First-principles data

* Ga3BAs4 (space group I-42m), (110) surface: r²SCAN surface energy 0.79 J/m²
* LuScSb2(01-11) slab (space group P-3m1): r²SCAN+rVV10 work function 3.30 eV
* Cs (space group Im-3m), (100) surface: r²SCAN+rVV10 work function 1.96 eV [measured: Cs (A2 (bcc), Im-3m): work function = 1.87 eV (thermionic)]
* Pd3Au2Hg2Cd4 (space group I4/mmm): r²SCAN volume 18.3 Å³ per atom
* V2MoO8(0001) slab (space group P-3m1): r²SCAN+D4 ionization potential 9.09 eV
* Ba12V4O19 (space group C2/m), (101) surface: r²SCAN surface energy 0.58 J/m²
* SrTeSe3 (space group P212121): r²SCAN+rVV10 binding energy of a hydrogen-like acceptor 11.2 meV, orbital radius of a hydrogen-like acceptor 23.5 Å, static permittivity that screens a point charge 27.3
* rock-salt ZrC (space group Fm-3m): r²SCAN formation energy -1.00 eV per atom [measured: formation enthalpy = -44.1 kcal/mol, or -0.956 eV/atom (298 K)]
* Cu3PSe3S (space group Pmn21): the study of doping limits (r²SCAN, against HSE06's band edges) n-type doping limit below the conduction-band bottom 0.71 eV, p-type doping limit above the valence-band top -0.91 eV
* Ca5La6PdGa18O6S36 (space group P1): HSE06 volume 22.1 Å³ per atom
* beta-BiTaO4: HSE06 calculated band gap 4.12 eV [measured: band gap = 2.77 eV (powder, UV-visible diffuse reflectance)]
* Tl2GeO3 (space group R-3m), nonmagnetic calculation: HSE06 volume 24.4 Å³ per atom
* Sc6Ni12Pt4Si7 (space group F-43m): r²SCAN formation energy -0.84 eV per atom
* Zn3Ga2Al4Se12 (space group C2): r²SCAN+rVV10 shear modulus 28 GPa, Young's modulus 70 GPa
* Ti4C3Bi (space group C2/m): r²SCAN density 6.55 g/cm³, energy above competing phases 23 meV/atom, cohesive energy 6.30 eV/atom, states at Fermi level 0.30 per eV per atom
* Ba3PO2N2H(110) slab (space group P21/c): r²SCAN (remark: about 0.7 eV less on a face of like energy) semilocal electron affinity -0.28 eV, semilocal ionisation energy 2.63 eV
* Ba24HgHf5O36(010) slab (space group P-1): r²SCAN surface energy 0.76 J/m²
* CsHf3ZrN5 (space group P63mc): r²SCAN+rVV10 shear modulus 103 GPa, Young's modulus 258 GPa
* Li3Ga3SiTe4Se4 (space group P2): HSE06 calculated least direct gap 2.74 eV, calculated band gap with spin-orbit coupling 2.52 eV
* HfSnO4 (space group Pmmm): r²SCAN bulk modulus 216 GPa
* Ag2SeS (space group I-42d): r²SCAN volume 24.1 Å³ per atom
* GdMgAlO4 (space group Pmc21): r²SCAN (remark: the magnetic order is undecided) net magnetic moment 0.00 μB per atom
* CsNb4O10 (space group C2/m): r²SCAN volume 17.5 Å³ per atom
* KYMgCdSeS3 (space group R3m): r²SCAN+rVV10 bulk modulus 51 GPa